B1 CNb (-1.6% biaxial strain parallel to (001)) was studied in DFT (PBE), where its calculated band gap equals 0.00 eV. As measured, unstrained CNb (Fm-3m) has a band gap of 0 eV (a metal, no gap).
A sheet of BiSBr (+0.75% biaxial strain in its plane) was studied in HSEsol, where its calculated band gap equals 2.14 eV.